Task: estimate the AM05 result for B4P3Sb (No. 38) (uniaxial strain ε = -0.75% along [001]).
Answer: theoretical energy gap 0.39 eV

Q: What does Stillinger-Weber (force field) give for Hg2Se4TeZn3 (No. 160)?
A: The bulk modulus B is 64 GPa.

Task: estimate the PET-OMat-S (machine-learned potential) result for Bi2O2S (No. 164) ((0001) biaxial strain, ε = +1%).
Answer: lowest optical phonon frequency at Γ (imaginary shown as negative) 62.22 cm⁻¹

Task: estimate the r2SCAN+D3(BJ) result for CdI2-type Se2Sn (shear strain of +1.5% between the [11-20] and [1-100] directions) (remark: without LO-TO splitting).
Answer: highest-frequency Γ mode without LO–TO splitting 251 cm⁻¹

Task: estimate the PET-OMat-S (machine-learned potential) result for C3Si4Sn3 (No. 160) ((0001) biaxial strain, ε = +2%).
Answer: mean atomic volume 18.6 Å^3/atom

Q: What does PBEsol give for Ge2MgS2Te (No. 156)?
A: The mean atomic volume is 21.3 Å^3/atom.

Q: What does rVV10 give for AgBrCl (No. 11) (uniaxial strain ε = +1% along [010])?
A: The mean atomic volume is 26.3 Å^3/atom.

Task: estimate the PBEsol result for K2HgSnSSe3 (Cm) (remark: doubtful).
Answer: average ε_∞ 6.034 and n_avg (long-wavelength limit, mean over directions) 2.456

Task: estimate the GFN1-xTB (tight binding) result for GeSi2Sn (No. 9) (uniaxial strain ε = -2% along [001]).
Answer: lowest optical phonon frequency at Γ (imaginary shown as negative) 38.29 cm⁻¹

Q: What does MACE-MPA-0 (machine-learned potential) give for Ca2Co3La4Ni (No. 8) (remark: doubtful: it relaxed to a cell whose proportions differ from the given one's by over 8%)?
A: The formation energy is -0.10 eV atom⁻¹.

Task: estimate the HSE06 result for Au2CuIn2Sb (No. 115).
Answer: lowest optical phonon frequency at Γ (imaginary shown as negative) 33.00 cm⁻¹

Q: What does HSE12s give for SiSrZn (No. 194) (same cell size and shape as BaZnSi)?
A: The theoretical energy gap is 0.00 eV.

Task: estimate the PBEsol result for Ta2VCo2Ni (C2/m).
Answer: formation energy -0.29 eV atom⁻¹

Task: estimate the vdW-DF-C09 result for In2S3 (No. 60).
Answer: theoretical energy gap 0.36 eV
Experiment gives In2S3 (beta, tetragonal, I41/amd) a band gap of 2.0 eV (single crystal, optical absorption).

Task: estimate the N12 result for Ta5Pt (C2/m) (+0.75% biaxial strain in the (100) plane).
Answer: mean atomic volume 17.3 Å^3/atom

Q: What does N12-SX give for OSc3W (No. 221) (same cell size and shape as Sc3NbO)?
A: The D(E) averaged from about 0.2 eV below to about 0.2 eV above E_F is 0.568 states/eV per atom.

Task: estimate the r2SCAN+D3(BJ) result for BaSiF6 (Fm-3m).
Answer: formation energy -3.76 eV atom⁻¹
Experiment gives BaSiF6 (R-3m) a formation enthalpy of -2952 kJ/mol (standard-value table reproduced from Lange's Handbook).

Task: estimate the PBEsol result for As2Mg2NaRb (No. 99) (same cell size and shape as KNaMg2As2).
Answer: theoretical energy gap 0.93 eV

Q: What does r²SCAN give for Zr2RuIn (P4/mmm) (remark: without LO-TO splitting)?
A: The highest-frequency Γ mode without LO–TO splitting is 209 cm⁻¹.

Q: What does HSE06 give for Br4NbOTl (No. 5)?
A: The theoretical energy gap is 1.78 eV.

Q: What does vdW-DF2 give for Mg2SSe (No. 115)?
A: The theoretical energy gap is 2.74 eV.

Q: What does r²SCAN give for WRh (P4/nmm)?
A: The formation energy is -0.03 eV atom⁻¹.

Task: estimate the r²SCAN result for Ca3GaO (No. 221).
Answer: bulk modulus B 56 GPa

Q: What does PBEsol give for CNVZr (No. 166) (same cell size and shape as VTiCN)?
A: The room-temperature resistivity is 53.4 μΩ·cm.